{"compound": "Al2 In3 N2 P3", "space_group": "R3m, no. 160", "system": "-1% biaxial strain in the (0001) plane", "method": "r²SCAN", "strain normal to the (0001) plane [%]": 0.553}
{"compound": "bismuthinite (bismuth trisulfide)", "space_group": "Pnma, no. 62", "system": "-1.5% biaxial strain in the (100) plane", "method": "LDA", "remark": "doubtful", "mean electron mass [electron masses]": 0.38, "expt.": "Bi2S3 (Pnma): electron mass = 0.76 m_e (polycrystal, 3.4e+19 carriers per cm³, 295 K)"}